In experiments on unstrained CaMnBi2 (P4/nmm), the volume is 28.05 Å³/atom (diffraction).
Q: What does PBEsol give for CaMnBi<sub>2</sub> [I-4m2, #119] (+1.5% uniaxial strain along [100])?
A: The atomic volume is 26.2 A^3/atom.

Q: What does PBE give for KAg3Li4S4 [P-43m] (remark: doubtful)?
A: The static dielectric constant is 22.8.

In experiments on Mg0.5Zn0.5O (alloy), the band gap is 4.5 eV (film).
Q: What does PBE+D3 give for ordered Mg<sub>0.5</sub>Zn<sub>0.5</sub>O [Cm, #8]?
A: The theoretical energy gap is 1.75 eV.

Task: estimate the PET-OMat-S (machine-learned potential) result for Ta<sub>2</sub>Mo<sub>2</sub>GeSi<sub>7</sub> [Imm2, #44] (remark: without LO-TO splitting).
Answer: highest optical phonon frequency at Γ 375 cm⁻¹

Q: What does PBEsol give for SrSc<sub>2</sub>HfO<sub>6</sub> [Imm2, #44] (-0.75% biaxial strain in the (001) plane)?
A: The atomic volume is 12.4 A^3/atom.

Task: estimate the PBEsol result for Ba2CeCrS6 [P4/mmm].
Answer: net magnetic moment μ 0.27 Bohr magnetons per atom

Task: estimate the MACE-MPA-0 (machine-learned potential) result for lead metastannate [Amm2, #38] (-3% uniaxial strain along [001]).
Answer: energy difference ΔE with respect to the unstrained lattice 6.250 meV per atom and uniaxial tensile stress (negative in compression) -4.758 GPa

Q: What does WC give for a sheet of Pb2SSe (-1.5% biaxial strain in its plane)?
A: The theoretical energy gap is 1.16 eV.

Task: estimate the PBEsol result for Mn2STe [P3m1] (remark: not the ground state).
Answer: minimum optical phonon frequency ω<sub>min</sub> at the Γ point (imaginary modes negative) 43.04 cm⁻¹

Task: estimate the MACE-MPA-0 (machine-learned potential) result for magnesium metastannate [R32, #155].
Answer: E<sub>f</sub> -2.23 eV per atom

Q: What does MACE-MPA-0 (machine-learned potential) give for VTiNbO<sub>6</sub> [Cm, #8]?
A: The atomic volume is 12.2 A^3/atom.

Q: What does PBE give for InAl<sub>2</sub>Sb<sub>3</sub> [P3m1, #156] (on the lattice of InGa2Sb3)?
A: The average nearest-neighbor distance is 2.720 Å and the mean bond length between the Al site and its 4 nearest neighbours is 2.724 Å.

Q: What does PBE+D3 give for InGaPAs [Pc, #7] (P1 order with 50% unlike pairs) (remark: doubtful: it includes the strain energy of another functional's geometry)?
A: The ΔE vs. I212121 order is -5.897 meV per atom.

Task: estimate the SCAN result for TaMoN<sub>2</sub> [P-6m2, #187].
Answer: electronic DOS in a window of about ±0.2 eV centered on the Fermi energy 0.443 states/eV per atom and average electron speed at the Fermi level 4.833 10⁵ m/s

In the lab, YTaO4 (C2/c) shows a highest zone-centre phonon of 825 cm⁻¹ (powder, Raman at room temperature).
Task: estimate the LDA result for yttrium orthotantalate [I-4m2, #119] (remark: without LO-TO splitting).
Answer: highest optical phonon frequency at Γ 722 cm⁻¹

Q: What does PBEsol give for InBN<sub>2</sub> [P3m1, #156]?
A: The theoretical direct band gap is 0.797 eV.